Computed values

With PBEsol+DMFT at 600 K, paramagnetic, we obtain for monoclinic Ca3Nb3O12TiY in No. 7 (double counting: following, bands: pbesol, kelvin: 600) a DMFT gap in the paramagnetic phase of 0.0 eV, a largest long-lived local moment of the paramagnet along a single axis from dynamical mean-field theory of 0.74 μB and a largest equal-time local moment ⟨m_z²⟩^(1/2) from dynamical mean-field theory (DMFT) of 1.65 μB. With r2SCAN+DMFT at 600 K with a fixed double counting, paramagnetic, we obtain for Gd2CrNiSi4 in Pmmn (double counting: fixed, bands: r2scan, kelvin: 600) a DMFT gap in the paramagnetic phase of 0.0 eV, a long-time local moment from DMFT of 1.75 μB and an instantaneous on-site magnetic moment m_inst (DMFT) of 2.6 μB. With PBEsol+DMFT at 600 K with a fixed double counting, paramagnetic, we obtain for Hf2V3FeC2 in P4mm (double counting: fixed, bands: pbesol, kelvin: 600) a DMFT gap in the paramagnetic phase of 0.0 eV, a mass renormalisation factor within DMFT of 1.51, a linear specific-heat coefficient γ (DMFT, per f.u.) of 21.1 mJ/(mol K²), a largest long-lived local moment of the paramagnet along a single axis from dynamical mean-field theory of 0.54 μB and a largest equal-time local moment ⟨m_z²⟩^(1/2) from dynamical mean-field theory (DMFT) of 1.89 μB. When Pd0.5Co0.5 (alloy) is measured, the band gap is 0 eV (metallic, no gap). Calculations on orthorhombic CoPd in No. 63 with r2SCAN+DMFT at 600 K with a fixed double counting, paramagnetic yield a DMFT gap in the paramagnetic phase of 0.0 eV, a largest equal-time local moment ⟨m_z²⟩^(1/2) from dynamical mean-field theory (DMFT) of 1.84 μB and a largest long-lived local moment of the paramagnet along a single axis from dynamical mean-field theory of 1.47 μB. When Se4Ti3 (C2/m) is measured, the band gap is 0 eV (metallic, no gap). With r2SCAN+DMFT at 600 K with U = 5.1 eV, J = 0.64 eV and a fixed double counting, paramagnetic, we obtain for hexagonal Se4Ti3 in No. 176 (u: 5.1, j: 0.64, double counting: fixed, bands: r2scan, kelvin: 600) a DMFT gap in the paramagnetic phase of 0.0 eV, a mass renormalisation factor within DMFT of 1.44, a linear specific-heat coefficient γ (DMFT, per f.u.) of 10.4 mJ/(mol K²), a largest long-lived local moment of the paramagnet along a single axis from dynamical mean-field theory of 0.28 μB and a largest equal-time local moment ⟨m_z²⟩^(1/2) from dynamical mean-field theory (DMFT) of 1.60 μB. Calculations on tetragonal Co4Pd4Zn in No. 139 (double counting: fixed, bands: pbesol, kelvin: 600) with PBEsol+DMFT at 600 K with a fixed double counting, paramagnetic yield a DMFT gap in the paramagnetic phase of 0.0 eV, a mass renormalisation factor within DMFT of 3.46, a linear specific-heat coefficient γ (DMFT, per f.u.) of 174.6 mJ/(mol K²), a largest long-lived local moment of the paramagnet along a single axis from dynamical mean-field theory of 1.34 μB and a largest equal-time local moment ⟨m_z²⟩^(1/2) from dynamical mean-field theory (DMFT) of 1.80 μB. Calculations on hexagonal Ge2Mn2TaTi in No. 189 (double counting: fixed, bands: r2scan, kelvin: 600) with r2SCAN+DMFT at 600 K with a fixed double counting, paramagnetic yield a DMFT gap in the paramagnetic phase of 0.0 eV, a largest long-lived local moment of the paramagnet along a single axis from dynamical mean-field theory of 1.09 μB and a largest equal-time local moment ⟨m_z²⟩^(1/2) from dynamical mean-field theory (DMFT) of 2.26 μB. Calculations on trigonal Co2Pd in No. 164 (double counting: fixed, kelvin: 600) with PBEsol+DMFT at 600 K with a fixed double counting, paramagnetic yield a DMFT gap in the paramagnetic phase of 0.0 eV, a mass renormalisation factor within DMFT of 2.50, a linear specific-heat coefficient γ (DMFT, per f.u.) of 54.1 mJ/(mol K²), a largest long-lived local moment of the paramagnet along a single axis from dynamical mean-field theory of 1.10 μB and a largest equal-time local moment ⟨m_z²⟩^(1/2) from dynamical mean-field theory (DMFT) of 1.74 μB.